Computed values

formula, space group, case, theory, result, experiment
rhombohedral O4SrU, -, -, a search for surface states (r²SCAN), calculated band gap narrowing due to unoccupied surface states 0.00 eV; calculated extension of filled surface states into the gap from the valence band edge 0.07 eV; calculated part of the energy gap Eg taken up by surface states 0.07 eV, -
Al2O9Y4, No. 14, -, r²SCAN, formation energy -3.70 eV/atom, -
Ni5P, C2/m, -, r²SCAN, B0 211 GPa, -
Al2SnTe, No. 122, -, r²SCAN+rVV10, elongation of the Wulff polyhedron 1.09; equilibrium morphology flatness 1; dominant facet family's share of the equilibrium crystal shape (ECS) area 34 %; weighted surface energy of the Wulff shape 0.704 J/m²; 5 nm particle formation energy 0.025 eV/atom; sphericity of the Wulff shape 0.97, -
Bi2O6S, No. 15, (110)-oriented surface, r²SCAN, surface energy γ 0.45 J/m², -
C5Ta2Zr4, No. 166, -, r²SCAN, mass density 8.94 g/cm3; energy relative to competing phases 13 meV atom⁻¹; E_coh 7.88 eV/atom; DOS at the Fermi level 0.22 per eV per atom, -
C2TiV2, No. 166, "(0001)-oriented surface, sites: 2", the study of adsorption in the RPA (on RPBE's orbitals and structures), ΔE_RPA(top − best non-top site) for CO 0.49 eV, -
Ni3Ta, No. 59, -, r²SCAN, B0 244 GPa, -
Na2CrF4, P21/c, -, r²SCAN+U, modulus of rigidity (G) 24 GPa; elastic modulus (E) 61 GPa, -
BiCaPd6, No. 123, boron interstitial, revTPSS, Δμ_tot of the cell upon incorporation of a single B atom 0.00 μB, -
Nb3Pd, No. 223, (211)-oriented surface, the study of adsorption in HSE06+D4 (starting from r²SCAN's structures), HSE06+D4 adsorption energy of oxygen -3.101 eV, -
CaCu3O12Sn4, No. 204, -, r²SCAN+U, calculated electronic band gap 2.21 eV, -
Lu3CoC4, Immm, (112) surface, r²SCAN, work function Φ 3.06 eV, -
Fe3Ga2Mn4, No. 2, (01-1)-oriented surface, r²SCAN, work function Φ 3.96 eV, -
C4Nb2Ti3, No. 12, (201)-oriented surface, r²SCAN, surface energy γ 2.55 J/m², -
Dy5Tl3, P63/mcm, -, r²SCAN, atomic volume 28.8 A^3/atom, -
ordered Hf0.75Zr0.25C, No. 221, -, r²SCAN+rVV10, atomic volume 12.6 A^3/atom, -
BaIn6Mg2O12, No. 174, -, HSE, calculated electronic band gap 3.37 eV, -
ordered Ba0.75Sr0.25MoO4, No. 1, (011)-oriented surface, r²SCAN, surface energy γ 0.44 J/m², -
Dy2Se2S, Immm, -, r²SCAN+rVV10, B0 52 GPa, -
Hf3O8Sn, No. 2, (11-2)-oriented surface, r²SCAN, IP 6.77 eV, -
HgZn4Se4S, Imm2, (010) surface, r²SCAN, surface energy γ 0.38 J/m², -
AlInSe4Sr, No. 125, -, HSE, calculated electronic band gap 2.45 eV, -
Ba8Nb7O28Re, No. 8, -, r²SCAN, B0 57 GPa, -
L12 FePd3, No. 221, -, r²SCAN, total magnetic moment per atom 1.11 μB per atom, saturation moment per atom 1.147 μB (experimental moment per unit cell)
AgAl2AsSe2, No. 119, -, r²SCAN+rVV10, lowest E_f (antisite pair) 1.17 eV, -
SrSm2FeSe5, I4/mcm, (001) surface, r²SCAN, surface energy γ 0.51 J/m², -
MoTiZr, No. 129, -, r²SCAN, E_surf for the lowest-energy termination of the most easily formed face 1.16 J/m²; work function of the most stable termination of the lowest-energy surface 3.44 eV, -
PbGa2I6, R3, (11-26) surface, r²SCAN+rVV10, surface energy γ 0.21 J/m², -
FNZr, No. 14, -, "G0W0@r²SCAN, before the exciton", calculated G0W0 band gap without excitonic effects 3.53 eV, -
Ti4CN3, R-3m, -, r²SCAN, formation energy -1.73 eV/atom, -
BaO3Ta, No. 221, species: O2, r²SCAN, energy release (−ΔE) on reactive uptake of O2 9.13 eV per molecule; O2 mass uptake (step 1) 2.0 %, -